CaZrO<sub>3</sub> [R3c, rhombohedral]
functional: r2SCAN0
formation enthalpy: -3.63 eV/atom
measured: CaZrO3 (Pnma): formation enthalpy -1767 kJ/mol (298 K, Kubaschewski's thermochemical tables)

Sc4Ga2O9 [P21/c]
functional: hybrid DFT (HSE06)
theoretical band-gap energy: 5.50 eV

tetragonal Mg<sub>2</sub>CoH<sub>5</sub>
functional: DFT (r2SCAN)
formation enthalpy: -0.30 eV/atom
measured: formation enthalpy -215 kJ/mol

RaBiO2I [Cmcm]
functional: r2SCAN+rVV10
volume: 26.2 Å3/atom